formula & symmetry & theory & atomic volume [A^3/atom] & expt. \\
\hline
TiV5 & Cmmm & DFT (r2SCAN) & 14 & - \\
erbium oxyselenide & P-3m1 & DFT (PBEsol) & 17 & volume 16.79 Å³/atom (diffraction) \\
Al2Co2Ni2CuAg & Cmmm & DFT (PBEsol) & 12 & - \\
LiLuSeS & P1 & PET-MAD-S 1.6 (machine-learned potential) & 21 & - \\
NbNi4Al5 & P4/mmm & DFT (r2SCAN) & 13 & - \\
BaCa4Te2Se3 & Cm & DFT (PBEsol) & 30 & - \\
Lu4SiCCl4 & P2/m & SCAN+rVV10 & 22 & - \\
BeHg3S4 & P-43m & PET-OMAD-S (machine-learned potential) & 22 & - \\